Crystal, Space group, System, expt., Functional, Remark, Result
TaTi2Mo13, "P4/mmm, no. 123", -, -, PBEsol, -, shear modulus (Hill average) 101.0 GPa; Young's modulus (Hill average) 267.4 GPa; elastic constant C11 435.4 GPa; elastic constant C12 165.1 GPa; elastic constant C13 160.5 GPa; elastic constant C33 437.6 GPa
Cd2BiSbO6, "R-3, no. 148", with the lattice vectors of Zn2BiSbO6, -, r2SCAN, -, mean distance to the nearest neighbour 2.027 Å; mean distance from the Cd site to its 3 nearest neighbours 2.136 Å
GeSiCSn, I212121, -, -, HSE06, -, lattice constant a 5.159 Å; lattice constant b 5.344 Å; lattice constant c 10.32 Å; density 5.401 g/cm³; mean distance to the nearest neighbour 2.130 Å; shortest distance from C to its first shell of neighbours 1.931 Å
niobium, -, -1.6% (110) biaxial strain, "unstrained Nb (Im-3m): band gap 0 eV (a metal, no gap)", PBEsol, -, computed band gap 0.00 eV
CdBe3S3Se, "Amm2, no. 38", -, -, r2SCAN, -, electron effective mass 0.39 electron masses
Cd4Hg2SeSTe4, "C222, no. 21", -, -, r2SCAN, -, volume 32.5 Å³ per atom
TiNb2TaC4, P2/m, -, -, PBEsol+DMFT, -, largest lasting moment of a d shell in the paramagnet 0.053 μB; largest instantaneous moment of a d shell 1.653 μB; mass enhancement of the quasiparticles 1.050
MoPt, Pmma, -1% uniaxial strain along [100], -, PBEsol+DMFT, -, largest lasting moment of a d shell in the paramagnet 0.084 μB; largest instantaneous moment of a d shell 1.753 μB; mass enhancement of the quasiparticles 1.081
Ca2Ti2O5, "P4/mmm, no. 123", -, -, HSE06, -, density of states within about 0.2 eV of the Fermi level 0.112 states/eV per atom
BiIn2TiTe6, "Cm, no. 8", -, -, rev-vdW-DF2, -, formation energy -0.32 eV per atom
rhombohedral arsenic telluride, -, -, As2Te3 (C2/m): volume 28.47 Å³/atom (diffraction), vdW-DF-C09, -, volume 28.1 Å³ per atom
BaLaFeTaO6, "I-4, no. 82", -, -, HSE06, "doubtful: the run may have ended in a false, metastable or unconverged electronic or spin state", computed band gap 0.00 eV
Li2SrSnSe4, "I-42m, no. 121", -, -, BLYP, doubtful: it includes the strain energy of another functional's geometry, formation energy -1.19 eV per atom
vacancy-ordered double perovskite Cs2SnBr6, Fm-3m, -, -, r2SCAN, -, computed band gap 1.82 eV
GeBiSe, "C2/m, no. 12", with the lattice vectors of GeSbSe, -, rev-vdW-DF2, -, density of states within about 0.2 eV of the Fermi level 0.148 states/eV per atom
Au2CoGeS4, "Pmn2_1, no. 31", -, -, PET-OMat-S (machine-learned potential), not the ground state; doubtful: it relaxed to a cell whose proportions differ from the given one's by over 8%, lowest optical phonon at the zone centre (negative if imaginary) 28.78 cm⁻¹
Ba3LaZn4, "P4/mmm, no. 123", -, -, PBEsol, -, formation energy -0.16 eV per atom
MnFeHfSi2, "I-4m2, no. 119", -, -, HSE06, doubtful: it relaxed to a cell whose proportions differ from the given one's by over 8%, computed band gap 0.00 eV
TiRhAgSn, "F-43m, no. 216", -, -, LAK, -, volume 17.6 Å³ per atom
scandium tantalate, "P2_1, no. 4", +4.5% [100]/[010] shear strain, -, LDA, -, electron effective mass 2.07 electron masses
AuCuFe2O4, P-6m2, "+2.4% biaxial strain in the (0001) plane, other dimensions held", -, PBEsol, doubtful: it relaxed to a cell whose proportions differ from the given one's by over 8%, "density of states within about 0.2 eV of the Fermi level 0.928 states/eV per atom; spin polarisation near the Fermi level -89.49 %; largest spin moment on one atom 1.024 μB; energy relative to the unstrained cell 13.07 meV/atom; mean in-plane stress, positive in tension 8.391 GPa"
LaZnGeI, R-3m, +3.6% biaxial strain in the (0001) plane, -, rev-vdW-DF2, -, "energy relative to the unstrained cell 19.34 meV/atom; mean in-plane stress, positive in tension 2.979 GPa"
potassium hexachlorotantalate(IV), "Fm-3m, no. 225", +1% (110) biaxial strain, -, SevenNet-l3i5 (machine-learned potential), -, "energy relative to the unstrained cell 0.334 meV/atom; mean in-plane stress, positive in tension 0.181 GPa"
Ni3Ga2Se2, "R-3m, no. 166", -, -, PET-OMat-S (machine-learned potential), -, shear modulus (Hill average) 38.29 GPa; Young's modulus (Hill average) 98.84 GPa; elastic constant C11 132.6 GPa; elastic constant C12 59.14 GPa; elastic constant C13 52.48 GPa; elastic constant C33 117.1 GPa